Computed values

* Cd8Zn3HgS2Se10 (space group P1, #1): DFT-r2SCAN calculated widest gap in the density of states around E_F 1.016 eV, calculated gap between the highest occupied and lowest unoccupied levels 1.016 eV
* MgZn4Se3Te2 (space group Cm), As substituting for Se (next to 4 Zn), 11.1% As: DFT-r2SCAN a-axis length 13.88 Å, b-axis lattice constant 4.143 Å, unit cell dimension c 10.24 Å, average of the 4 shortest interatomic distances from the doping site 2.401 Å, volumetric strain based on volume per atom -0.222 %
* zinc germanium dinitride (space group R3m, #160), (11-20) facet, 9.5 Å slab: PBE+D3 (remark: doubtful: it includes the strain energy of another functional's geometry) specific surface energy 1.5 J/m²
* Ca2In (space group Pnma, #62), (0 1 0) facet, 8.0 Å slab: DFT-r2SCAN (remark: doubtful) DOS within ~0.2 eV of E_F 0.810 states/eV per atom
* ordered RuGe0.5Si0.5 (space group P21, #4): PET-OMAD-S (machine-learned potential) heat of formation -0.5 eV per atom
* TaWMo2 (space group P2/m, #10): DFT-PBEsol a-axis length 2.758 Å, b-axis lattice constant 4.458 Å, unit cell dimension c 5.261 Å, β (conventional cell) 99.94 degrees
* Sr2TiSnO6 (space group I4/m, #87), (1 0 0) facet, 8.3 Å slab: DFT (LDA) mean nearest-neighbour distance 2.024 Å, slab thickness d between the centres of the outermost atoms 7.705 Å, shortest interatomic contact 1.751 Å
* zirconium(III) nitride (space group P63/mmc, #194), (10-10) facet, 13.8 Å slab: PET-MAD-S 1.6 (machine-learned potential) specific surface energy 2.3 J/m²
* nickeline (NiAs) (space group P63/mmc), (11-20) surface, 3.6 Å film: DFT-PBEsol specific surface energy 0.8 J/m²
* indium metal (space group P63/mmc, #194), (0001) facet, 5.5 Å slab: PBEsol+D3(BJ) DOS within ~0.2 eV of E_F 0.618 states/eV per atom
* rock-salt titanium(IV) carbide (space group Fm-3m, #225): MEAM (force field) mean atomic volume 11 A^3/atom; vs expt.: volume = 10.13 Å³/atom (diffraction)
* In2NCl (space group Pmn21, #31), ultrathin sheet, 2 monolayers: HSE06@PBE electron affinity (EA) 4.5 eV